Simulation summary

formula; space group; theory; V/N [Å³ per atom]; expt.
Sb2Se3 (antimony selenide); P-3m1, no. 164; optB88-vdW; 29.1; Sb2Se3 (Pnma): volume = 27.09 Å³/atom (diffraction)
SnSiO4; I-4; DFT (PBEsol); 17.7; -